compound, space group, functional, remark, calculated bandgap [eV], experiment
CaThH4, P4/mmm, DFT (PBEsol), -, 0.00, -
Al2MgGeAs4, #82, HSE06 hybrid DFT, -, 1.29, -
aluminum vanadium sulfide AlVS4, #23, HSE06 hybrid DFT, -, 1.71, -
dysprosium zinc titanium oxide Dy6ZnTiO12, #8, HSE06 hybrid DFT, 4f levels left out, 5.14, -
SnCd3Hg3TlSb3Se12, #146, HSE06 hybrid DFT, -, 2.34, -
Na4CaC3N6, #229, HSE06 hybrid DFT, -, 4.61, -
Ra2BiO4, I4/mmm, r2SCAN meta-GGA, -, 0.00, -
CaTc2Zn3, P6/mmm, DFT (PBEsol), -, 0.00, -
In3TeS2Cl3, Cmc21, r2SCAN+rVV10, -, 2.29, -
MoTe3O9, #159, DD-r2SCANH with spin-orbit coupling, -, 3.96, -
ordered W0.5Mo0.5S2, #166, HSE06 hybrid DFT, -, 1.32, "W0.5Mo0.5S2 (alloy, P63/mmc): band gap = 1.4 eV (photoluminescence at ambient conditions)"
calcium iridium oxide Ca3IrO6, #148, HSE06 hybrid DFT, -, 2.25, -
As2SeS2, #14, r2SCAN+rVV10, -, 1.23, "As2SeS2 (amorphous): optical gap = 1.79 eV (298 K, photon energy where absorption coefficient is about 8 cm-1, optical transmission)"
NaCa2SbO, P4/mmm, HSE06 hybrid DFT, -, 1.32, -
Sn2CuRh2ZrHfLi, #160, HSE06 hybrid DFT, -, 0.67, -
lanthanum scandium carbide LaSc3C3, #161, HSEsol, -, 0.96, -
beryllium palladium selenide Be2PdSe3, #131, r2SCAN meta-GGA, -, 1.08, -
MgWSiO6, P312, DD-r2SCANH with spin-orbit coupling, -, 4.30, -
ScHO, #62, HSE06 hybrid DFT, -, 3.36, -
ordered Mg2.75Hg0.25As2, #9, HSE06 hybrid DFT, -, 1.64, -
C2O2F6, #5, HSE06 hybrid DFT, -, 7.59, -
SnCaSr2BaSeS4, #1, TASK, -, 2.74, -
beryllium zinc phosphide BeZnP4, #76, r2SCANh, -, 1.90, -
GaGe2Si4As, #12, HSE06 hybrid DFT, -, 0.38, -